Calculated properties

According to LDA, the (001) surface of HfGeO4 [P21212] (11.0 Å film) has an E$_{vac}$ − E$_{CBM}$ of 2.79 eV. At the PBEsol level, ThCrS3 [Pnma] (remark: not the ground state) shows an a-axis length of 7.092 Å, a lattice constant b of 8.882 Å, a c of 5.837 Å, a crystal density of 6.868 g/cm3, an average nearest-neighbor distance ⟨d$_{NN}$⟩ of 2.462 Å and a separation of the closest pair of atoms of 2.328 Å. At the r²SCAN+D3(BJ) level, the (110) Cu$_{5}$Rh$_{2}$ surface [#15] (8.3 Å film) shows a surface energy of 2.58 J m⁻². According to rev-vdW-DF2, NbTeS [#10] has a DOS within ~0.4 eV of E$_{F}$ of 0.560 states/eV per atom and a ΔH$_{mix}$ relative to NbTe$_{2}$ (P$\bar{3}$m1) and NbS$_{2}$ (P$\bar{3}$m1) of -8.864 meV atom⁻¹. According to WC, NaKCs$_{6}$S$_{4}$ [#121] has a harmonic mean of the directional hole effective masses of 1.918 m_e. According to r2SCAN, a substitutional In impurity at the Sn site in Sn$_{2}$Ag$_{5}$Au$_{5}$ [#12] (1 in 6) has a ΔE$_{sub}$ of -0.42 eV. According to r2SCAN, neutral antisite Se on the S sublattice (site 3 of 3) in GaIn$_{5}$Se$_{3}$S$_{3}$ [#1] (36-atom cell, from the pure elements) (remark: doubtful: it includes the strain energy of another functional's geometry) has a formation energy E$_{f}$ of 0.07 eV. At the r2SCAN level, a substitutional Pb impurity at the Al site in chalcopyrite AlAgS$_{2}$ [#122] (1 in 8) shows a calculated largest energy gap near the Fermi level of 1.430 eV and a calculated energy gap between occupied and unoccupied states of 0.154 eV. As measured, undoped AlAgS2 (I-42d) has a band gap of 3.13 eV (single crystal, room-temperature gap). At the r2SCAN level, a neutral missing Nb atom (site 1 of 5) in SnVNb$_{14}$ [#123] (32-atom cell) shows a DOS within ~0.4 eV of E$_{F}$ of 1.113 states/eV per atom. At the BEEF-vdW level, a neutral Cu vacancy (next to 4 Cu, 4 Mg and 4 Pd) in Mg2Pd3Cu3 [Pmmm] (32-atom cell) shows a DOS within ~0.4 eV of E$_{F}$ of 0.267 states/eV per atom. According to r2SCAN, GaMg$_{3}$ [#59] (remark: doubtful) has a DOS within ~0.4 eV of E$_{F}$ of 0.363 states/eV per atom. According to r2SCAN, a neutral missing Sc atom (site 4 of 6) in AlInSc$_{6}$N$_{8}$ [#8] (32-atom cell) has a calculated largest energy gap near the Fermi level of 1.164 eV and a calculated energy gap between occupied and unoccupied states of 0.000 eV. At the HSE06 level, the (110) surface of Ta2CN [Cmc21] (8.2 Å film) shows a DOS within ~0.2 eV of E$_{F}$ of 0.193 states/eV per atom. At the PBEsol level, PtNi$_{3}$Ti$_{4}$Ge$_{4}$ [#215] shows a mean atomic volume of 15.3 Å3/atom. According to PBEsol, a neutral missing Sn atom in SnPt$_{6}$Mg [#123] (32-atom cell, from the pure elements) has a formation energy E$_{f}$ of 2.97 eV. At the r²SCAN+rVV10 level, neutral antisite Pt on the Mn sublattice in Pt$_{2}$MnTa [#123] (32-atom cell) shows a DOS within ~0.4 eV of E$_{F}$ of 0.410 states/eV per atom, a spin polarisation in the vicinity of the Fermi level of -43.02 %, a total spin magnetic moment of the cell of 12.88 Bohr magnetons and a maximum site-projected spin moment of 3.140 Bohr magnetons. At the SG4 level, a (100) film of AuCu2Zn (about 8 Å thick, with Pd for the outermost Au) (remark: doubtful) shows a DOS within ~0.2 eV of E$_{F}$ of 0.400 states/eV per atom. At the HISS level, a neutral missing Cr atom in TiCr$_{2}$O$_{4}$ [#70] (28-atom cell) shows a calculated largest energy gap near the Fermi level of 2.883 eV, a calculated energy gap between occupied and unoccupied states of 2.883 eV, a total spin magnetic moment of the cell of 2 Bohr magnetons and a maximum site-projected spin moment of 3.237 Bohr magnetons. According to PBEsol, Cu$_{3}$Ag$_{3}$RuCo [#10] has a mean Co–neighbor distance (12 nearest neighbors) of 2.669 Å and a mean Ru–neighbor distance (12 nearest neighbors) of 2.674 Å. At the LDA level, a substitutional W impurity at the Zr site in InZrSeS [#160] (1 in 7) (remark: doubtful: it includes the strain energy of another functional's geometry) shows a ΔE$_{sub}$ of 3.22 eV. At the PBEsol+U level, neutral antisite Be on the P sublattice (site 2 of 4) in BeP$_{2}$ [#14] (24-atom cell) (remark: doubtful) shows a total spin magnetic moment of the cell of 0.332 Bohr magnetons and a maximum site-projected spin moment of 0.057 Bohr magnetons. At the MS1 level, a sheet of CoO8Cl2 shows an ionization energy of 8.12 eV. At the HSE03 level, Ni$_{4}$SrO$_{8}$ [#166] shows a maximum site-projected spin moment of 1.722 Bohr magnetons. At the r²SCAN+SOC level, the (010) imiterite HgAg$_{2}$S$_{2}$ surface (7.9 Å film) shows an ionization energy of 5.49 eV. According to HSE06, a neutral missing Pt atom (next to 6 Al, 2 Pt, 2 Ta and 2 Ti) in Al$_{4}$Pt$_{2}$TaTi [#25] (32-atom cell) has a DOS within ~0.4 eV of E$_{F}$ of 0.470 states/eV per atom. At the r2SCAN level, the (001) surface of V4CuTe8 [F-43m] (5.4 Å film) shows an average nearest-neighbor distance ⟨d$_{NN}$⟩ of 2.597 Å, a film thickness t from the outermost nuclear positions of 3.260 Å and a separation of the closest pair of atoms of 2.592 Å. At the HISS level, the (110) Sn$_{2}$InPd$_{3}$ surface [#63] (12.2 Å film) (remark: doubtful: it includes the strain energy of another functional's geometry) shows a surface energy of 1.06 J m⁻². At the PBEsol level, neutral antisite Se on the Sn sublattice (next to 4 Se and 2 Te) in Sn$_{2}$Ge$_{3}$Se$_{4}$Te [#8] (30-atom cell) shows an average displacement of first-nearest-neighbor atoms away from the defect site of 0.020 Å and a largest displacement magnitude among host-lattice atoms of 0.249 Å. At the LDA level, a substitutional Pd impurity at the Si site in chalcopyrite MgSiAs$_{2}$ [#122] (1 in 16) (remark: doubtful) shows a total spin magnetic moment of the cell of 0.381 Bohr magnetons and a maximum site-projected spin moment of 0.077 Bohr magnetons. At the rVV10 level, Nb4Se3S5 [Cm] shows a ΔH$_{f}$ of -1.01 eV per atom. According to vdW-DF-cx, the (110) Mo$_{2}$NbTa$_{3}$ surface [#123] (9.1 Å film) has a workfunction of 4.25 eV. At the PBEsol level, BiScSr$_{2}$O$_{6}$ [#14] shows a m$_{e}$* of 0.65 m_e.